compound	symmetry	system	functional	remark	mean atomic volume [Å³/atom]	observed
Zr₂N₂O	I4/mmm	-	GGA-PBEsol	doubtful: it relaxed to a cell whose proportions differ from the given one's by over 8%	17.5	-
SnV	I4/mmm	-	DFT-LDA	-	18.1	-
Au₃Pt	Pmm2	-	r2SCAN+SOC	-	16.8	-
InAlP2	P3m1	-1.5% biaxial strain in the (0001) plane	DFT-LDA	-	21.8	-
GaZn₂NO₂	Cmc2₁	-	vdW-DF-cx	-	11.9	-
PtZrHfN	P-6m2	-	GGA-PBEsol	-	15.2	-
TiHf₂S₃Se₃	R3	-	r2SCAN+rVV10	-	22.8	-
PtTiZrS₆	P3m1	-	rVV10	-	20.7	-
Y₄AsP₂Se	P2/m	-1.5% (001) biaxial strain	r²SCAN	-	23.1	-
scheelite WCaO₄	-	under 12 GPa	HSE	-	11.7	WCaO4 (I41/a) at ambient pressure: volume 13.03 Å³/atom (diffraction)
SnPb₇S₈	Fm-3m	-	GGA-PBEsol	-	25.4	-
AlGa₃PAs₃	R3m	-1.2% (11-20) biaxial strain	HSE	-	21.9	-
Cs₂N₃I	P4/mbm	-	SevenNet-l3i5 (machine-learned potential)	-	31.7	-
GaSeCl	P2₁/m	-	PBEsol+D3(BJ)	-	23.7	-
Cu2TeI6	R-3	-	optB88-vdW	-	37.3	-
IrCsRb₂Cl₆	I4/m	-	GGA-PBEsol	-	31.4	-